r2SCAN, at 300 K with vibrations predicts that Lu2FeCo3 (space group P4332) has a V(300 K) from r2SCAN with phonon contributions of 15.15 Å³/atom.

r2SCAN, at 300 K with vibrations predicts that Ag9Zn2Si2 (space group I-43m) has a V(300 K) from r2SCAN with phonon contributions of 16.81 Å³/atom.

When CrBO3 (R-3c) is measured, the volume is 8.59 Å³/atom (diffraction). r2SCAN, at 300 K with vibrations predicts that calcite-type CrBO₃ has a V(300 K) from r2SCAN with phonon contributions of 8.73 Å³/atom.

r2SCAN, at 300 K with vibrations gives Al4 As4 Ca1 (space group No. 164) a V(300 K) from r2SCAN with phonon contributions of 23.38 Å³/atom.